Simulation summary

1. TaV₃Au₈ in Immm: SevenNet-0 (machine-learned potential) ΔHf 0.02 eV per atom
2. Ti₄ZrC₄ in I4/m: r2SCAN ΔHf -0.98 eV per atom
3. WMoRu₅Ag in Amm2: PET-MAD-S 1.6 (machine-learned potential) ΔHf 0.15 eV per atom
4. YCo2Ga2 in I4/mmm: HSE06 (remark: doubtful: it includes the strain energy of another functional's geometry) ΔHf -0.24 eV per atom
5. InPd₄BiSb₂ in Cm, Cm configuration: PBEsol ΔHf -0.43 eV per atom
6. Sc5SeTe4 in R-3m: r2SCAN ΔHf -1.39 eV per atom
7. RuCo3Al4 in P4/mmm: PBEsol ΔHf -0.64 eV per atom
8. Pb₂Sn₂SeS₃ in I4/mmm: r2SCAN ΔHf -0.53 eV per atom
9. Ca₂N₂I in C2/c: PET-MAD-S 1.6 (machine-learned potential) ΔHf -1.15 eV per atom
10. B₆PBi₃Sb₂ in P3m1: HSE06 ΔHf 0.53 eV per atom
11. NbCo₂Ag in Fm3̄m: PET-OMat-S (machine-learned potential) ΔHf 0.16 eV per atom
12. MnAg9Au2 in P4/mmm: PBEsol ΔHf 0.04 eV per atom
13. CoNi₂Si₆ in I4/mmm: MACE-MPA-0 (machine-learned potential) ΔHf -0.42 eV per atom
14. chromium heminitride in I4₁/amd: r²SCAN+rVV10 ΔHf -0.24 eV per atom; vs measured: Cr2N (P-31m): formation enthalpy = -0.445 eV/atom (298.15 K, combustion calorimetry)
15. ZrTeBrI in R3m: HSE06+D3(BJ) ΔHf -0.82 eV per atom
16. InGa₅P₂Sb₄ in P3m1: LDA (remark: doubtful: it includes the strain energy of another functional's geometry) ΔHf -0.11 eV per atom
17. W₄Te₃ in R3̄m: SCAN+rVV10 (remark: doubtful: it includes the strain energy of another functional's geometry) ΔHf 0.68 eV per atom
18. PtCuAl₆ in P4/mmm: BLYP (remark: doubtful: it includes the strain energy of another functional's geometry) ΔHf -0.27 eV per atom
19. Pb₃CdSSe₃ in P4mm: rSCAN (remark: doubtful: it includes the strain energy of another functional's geometry) ΔHf -0.64 eV per atom
20. Ti2Al2C3 in C2/m: r2SCAN ΔHf -0.47 eV per atom
21. Ir4AgGa3 in P4/mmm: r2SCAN ΔHf -0.21 eV per atom
22. Hf₂Zn₃Al₃ in Pmmm: MS-B86bl (remark: doubtful: it includes the strain energy of another functional's geometry) ΔHf -0.37 eV per atom; vs measured: Hf2Zn3Al3 (alloy, Pm-3m): formation enthalpy = -360.8 kJ/mol (300 K, direct drop calorimetry)
23. Cd₄SnSe₂Te₃ in R3̄m: WC (remark: doubtful: it includes the strain energy of another functional's geometry) ΔHf -0.36 eV per atom
24. CdCr2GeO6 in R3: HSE06 ΔHf -1.86 eV per atom